Computed values

When NbFeSb (F-43m) is calculated with PBE, the magnetization M is 0.0 μB per atom.
When CuBaSF (P4/nmm) is calculated with BEEF-vdW, the lattice constant a is 4.169 Å and the c lattice constant is 9.133 Å. As measured, CuBaSF (P4/nmm) has a = 4.123, c = 9.033 Å.
When Cu3KS2 (C2/m) is calculated with vdW-DF-cx, the E_f is -0.5 eV/atom.
When Mg7Si4O16H2 (C2) is calculated with PBE+D3, the aggregate shear modulus is 89.6 GPa, the effective isotropic Young modulus Y is 221 GPa and the Poisson's ratio of a randomly oriented polycrystal is 0.235.
When Re2O7 (P2_12_12_1) is calculated with r²SCAN+D3 (remark: D3 may have made this false), the volume is 14 Å³ per atom. Experimentally, it has a volume of 14.38 Å³/atom (diffraction).
When Mn2SiO4 (Pnma) is calculated with r²SCANh, the theoretical E_gap is 3.4 eV.
When cubic Cu3N is calculated with BEEF-vdW (remark: the highest polar mode's), the TO phonon wavenumber at the Brillouin zone centre is 601 cm^-1.
We ran HSEsol on BiSeI (Pnma) and found that its E_f is -0.5 eV/atom. When it is measured, the formation enthalpy is -27.2 kcal/mol (vapour pressure measurement).
When CdEuGeS4 (Ama2) is calculated with LDA (remark: in its own antiferromagnetic order), the magnetization M is 0.0 μB per atom.
We ran r²SCAN with independent particles and r²SCAN's gap on bixbyite In2O3 (Ia-3) (on the r2SCAN structure) (remark: at long wavelengths) and found that its refractive index n is 2.08 and its birefringence Δn is 0.000. In experiments on it, the refractive index is 2.0778 (at 643.8 nm, minimum-deviation prism).
We ran rVV10 on Cr2AlC MAX phase (P63/mmc) and found that its E_f is -0.1 eV/atom.
When Bi2I4O13 (P2_12_12_1) is calculated with AM05, the volume is 16 Å³ per atom. Measurements on it find a volume of 15.62 Å³/atom (163 K, diffraction).